First-principles data

ZnNiBi2 (P-3m1) by vdW-DF-C09 → elastic stiffness constant C$_{13}$ 54.70 GPa, elastic stiffness constant C$_{33}$ 122.0 GPa, elastic stiffness constant C$_{44}$ 39.92 GPa, Hill-averaged Poisson ratio 0.314, polycrystalline P-wave velocity 3.455 km/s, polycrystalline transverse sound velocity 1.799 km/s
orthorhombic BiIr₂NbS₈ (#31) by PET-MAD-S 1.6+D3(BJ) (machine-learned potential) → incompressibility 38 GPa
LaYO3 (P3m1), -1.2% biaxial strain in the (0001) plane by DFT-PBE → V/N 15.1 Å³ per atom
ordered In$_{0.5}$Ga$_{0.5}$Te (I222, No. 23) by DFT-r2SCAN → density 5.890 g/cc, average nearest-neighbor distance 2.886 Å, unit-cell parameter a 6.990 Å, lattice parameter b 8.369 Å, unit-cell edge length c 8.477 Å, average Te-site bond length (2 nearest neighbors) 2.741 Å
O$_2$Ti (P4$_2$/nmc, No. 137) by PBE0 → theoretical electronic band gap 4.74 eV [measured: O2Ti (anatase, I41/amd): band gap = 3.2 eV]
Al$_3$N$_4$Ti (Pm, No. 6) by MACE-MPA-0 (machine-learned potential) → Voigt–Reuss–Hill shear modulus 83.50 GPa, Young's modulus (Voigt–Reuss–Hill average) 214.5 GPa, Hill-averaged Poisson ratio 0.284, polycrystalline P-wave velocity 8.927 km/s, polycrystalline transverse sound velocity 4.901 km/s, Debye temperature derived from elastic moduli 730.6 K
AlAsGaN (Pmm2, No. 25), under uniaxial strain of +0.75% in the [100] direction by DFT (LDA) → avg. Fermi velocity v$_F$ 3.971 10⁵ m/s, elastic strain energy 0.271 meV/atom, σ (uniaxial, tension positive) 0.527 GPa
AgCoSbSn (Pmn2$_1$, No. 31) by DFT-PBE → magnetic moment 0.16 μB/atom
ClY, freestanding sheet, strained -1.2% along both in-plane axes by rSCAN → work function 4.66 eV
CoTi$_2$ (Fm$\bar{3}$m, No. 225) by optB88-vdW → density of electronic states g(E) within roughly 0.2 eV on either side of the Fermi level 0.988 states/eV per atom, avg. Fermi velocity v$_F$ 2.985 10⁵ m/s, Voigt–Reuss–Hill shear modulus 13.32 GPa, Young's modulus (Voigt–Reuss–Hill average) 38.73 GPa, elastic stiffness constant C$_{11}$ 224.7 GPa, elastic stiffness constant C$_{12}$ 95.99 GPa
F$_6$MnNaPb (P321, No. 150) by PBE+U → magnetic moment 0.44 μB/atom
O$_6$Si$_2$Sn (C2/c, No. 15), under biaxial strain of -1% in the (100) plane by DFT-PBEsol → static dielectric constant ε$_0$ 7.2
HfSSe (C2/m, No. 12), applied [010]–[100] shear of +1.2% by HSE06@PBE → theoretical lowest direct bandgap 1.205 eV
Hg4Zn2Se3Te3 (Pm) by Stillinger-Weber (force field) (remark: without LO-TO splitting) → highest Γ-point phonon frequency 295 1/cm
InLiTe$_2$ (P3m1, No. 156), under biaxial strain of +2.25% in the (0001) plane by LAK → theoretical electronic band gap 0.17 eV [measured: unstrained InLiTe2 (tetragonal, I-42d): band gap = 1.5 eV (direct)]
Tl2As2SnS6 (P-3), +1.5% uniaxial strain along [0001], other dimensions held by HSE06@PBE → theoretical electronic band gap 1.70 eV [measured: unstrained Tl2As2SnS6 (P-3): band gap = 1.68 eV (powder, diffuse reflectance)]